Simulation summary

DFT (LDA) predicts that ThSi (space group P63/mmc, #194) has a DOS within ~0.2 eV of EF of 0.450 states/eV per atom and a Fermi velocity averaged over the Fermi surface of 2.720 10⁵ m/s. DFT-PBE gives Al3GaZn2O8 (space group R-3m, #166) an effective mass of electrons of 0.32 m0. TPSS gives Nb2RuN3 (space group P-3m1, #164) a DOS within ~0.2 eV of EF of 0.348 states/eV per atom. DFT-r2SCAN gives Lu8Te (space group P-62m) (-2% uniaxial strain along [11-20]) an a of 8.942 Å, a c of 3.704 Å, a density of 10.02 g cm⁻³, an average nearest-neighbour interatomic distance of 3.182 Å, a shortest Te nearest-neighbour distance of 3.067 Å and a maximum distance from Te to its first-shell neighbors of 3.704 Å. Experiment gives unstrained Lu8Te (P-62m) a = 9, c = 3.687 Å (diffraction). PET-OMat-S (machine-learned potential) gives CoFeO2 (space group P4/mmm, #123) (biaxially strained by -1.5% in the (001) plane) (remark: not the ground state) a volume per atom of 10.2 A^3/atom. DFT (LDA) predicts that ZnMgCl4 (space group C2/m, #12) (biaxially strained by +1.6% in the (100) plane) (remark: doubtful: it includes the strain energy of another functional's geometry) has a strain energy of 10.42 meV/atom. DFT-PBE predicts that a sheet of WSSe (+1% biaxial strain in its plane) has a strain energy of 2.774 meV/atom and a mean normal membrane stress (tension positive) of 1.510 N/m. DFT-r2SCAN gives BeCd3S3Se (space group R3m, #160) (shear strain of +1.5% between the [1-100] and [11-20] directions) a strain energy of 0.430 meV/atom and a tangential stress of 0.393 GPa. DFT (LDA) gives PtPdSi (space group P3m1) a calculated VBM–CBM gap of 0.00 eV. DFT-PBEsol predicts that CrTi2N3 (space group P-3m1, #164) (uniaxial strain ∥ [0001]: +4.5%) has a net magnetic moment μ of 0.38 μB per atom. MACE-MPA-0 (machine-learned potential) gives MoNb2N3 (space group Immm) a volume per atom of 11.0 A^3/atom. DFT-PBEsol gives vacancy-ordered double perovskite Cs2TeCl6 (space group Fm-3m, #225) (biaxially strained by -2% in the (001) plane) a lowest zone-center optical phonon frequency (negative if imaginary) of 40.85 cm⁻¹, a mean high-frequency relative permittivity of 3.474, a direction-averaged n(0) of 1.864 and a ne − no of -0.003. DFT-r2SCAN predicts that a 2D form of MgI2 has an effective mass of electrons of 0.40 m0. GFN1-xTB (tight binding) gives Al3InAs4 (space group Amm2, #38) a volume per atom of 22.0 A^3/atom. PET-MAD-S 1.6 (machine-learned potential) gives ZrMg (space group P-6m2, #187) (remark: without LO-TO splitting) a maximum zone-center phonon frequency (no LO-TO splitting) of 237 cm⁻¹. PBE+U predicts that GaCuO2 (space group P3m1, #156) has a net magnetic moment μ of 0.03 μB per atom.